| compound | symmetry | system | theory | remark | VBM depth below vacuum [eV] | measured |
|---|---|---|---|---|---|---|
| Ge2PtS2Te2 | C2/m | sheet, 3 layers | rVV10 | - | 5.7 | - |
| calcium magnesium sulfide Ca5MgS6 | C2/m | (010) facet, 17.7 Å slab | r2SCAN | - | 4.5 | - |
| lithium radium iron fluoride LiRaFeF6 | P312 | (11-20) facet, 5.3 Å slab | PBEsol | - | 6.4 | - |
| ordered ReS0.5SeTe0.5 | P-1 | two-dimensional (2D) nanosheet, 1-layer slab | LAK | - | 5.2 | - |
| GeSb2SeTe3 | Pm | two-dimensional (2D) nanosheet, 1-layer slab | LDA | doubtful | 5.5 | - |
| GaTaO4 (gallium tantalate) | Pna2_1 | (010) facet, 9.3 Å slab | PBEsol | - | 8.0 | - |
| magnesium copper phosphide MgCuP | P6_3mc | (11-20) facet, 5.9 Å slab | r²SCAN+rVV10 | doubtful: the cells may differ in a second way, such as a distortion that only some of them made, so their differences needn't come from the stated change | 4.8 | - |
| RbNaTlBi intermetallic | R3m | (11-20) facet, 10.6 Å slab | TM | - | 3.0 | - |
| NiSb2O6 (nickel antimonate) | P4_2/mnm | (100) facet, 4.7 Å slab | HSE06 | - | 8.7 | - |
| rubidium gold cadmium sulfide RbAuCdS2 | Pcca | (001) facet, 7.0 Å slab | PBEsol | - | 4.7 | - |
| ZnMoO4 | P2/c | (110) surface, 10.8 Å film | TASK | - | 8.4 | - |
| lithium calcium silver arsenide Li2CaAg2As2 | R-3m | (10-11) facet, 11.2 Å slab | SCAN+rVV10 | - | 3.7 | - |
| ZrS2 (zirconium disulfide) | Fd-3m | (001) facet, 10.3 Å slab | HSE06 | - | 6.5 | ZrS2 (P-3m1): ionisation energy = 6.9 eV (single crystal, (001) face, photoemission threshold) |
| Y2OS2 (001) | P2_1/c | 6.7 Å slab | GAM | - | 6.0 | - |
| LiNbO3-type magnesium metastannate (11-20) | - | 7.9 Å slab | TASK | - | 6.9 | - |
| SrAgBi intermetallic | F-43m | (110) facet, 10.0 Å slab | HISS+SOC | - | 3.8 | - |